Simulation summary

Compound  Space group  Case  Method  Result  measured
AlMo4Ni6Si  R-3m, no. 166  -  r²SCAN  density 8.97 g/cm³; energy above competing phases 28 meV/atom; cohesive energy 5.18 eV/atom; states at Fermi level 0.70 per eV per atom  -
Br12Ge3Sc2  P-31m, no. 162  Ga substitutional on Ge  r2SCAN+rVV10, against HSE06's band edges  defect's donor level, below the conduction-band bottom 1.49 eV; defect's acceptor level, above the valence-band top 1.66 eV; defect's deepest level, from the nearer band edge 1.49 eV  -
CdMgO4Pt  P1, no. 1  -  HSEsol  net moment 0.0 μB/atom  -
Ga5Os2Si(1 1 -1)  Pc, no. 7  -  RPBE  adsorption energy of H by RPBE -0.70 eV; adsorption energy of S by RPBE -1.38 eV; adsorption energy of H less that of S by RPBE 0.68 eV  -
Cd15S16Se16Zn  P1, no. 1  -  r²SCAN  volume 23 Å³/atom  -
Co2ZnB2  Pmmn  -  r²SCAN  volume 9 Å³/atom  -
Al5Cu2Li3S10  P2_1, no. 4  -  DD-RSH-CAM with spin-orbit coupling  computed excess of the least direct gap over the band gap by DD-RSH-CAM 0.00 eV  -
CdIn2P4Si  I-42m, no. 121  -  HISS  computed band gap by HISS 2.54 eV; computed excess of the least direct gap over the band gap by HISS 0.00 eV  -
rhombohedral C60 polymer (carbon)  -  -  HSE06+D3  computed band gap 1.4 eV  C (diamond, Fd-3m): band gap = 5.47 eV
OPdTeTh(1 0 2)  P4/nmm, no. 129  -  r²SCAN  surface energy 0.7 J/m2  -
B4ScW2(0 0 1)  Immm, no. 71  -  r²SCAN  work function 2.7 eV  -
Pt2Te  P6_3/mmc, no. 194  -  r²SCAN  bulk modulus 162 GPa  -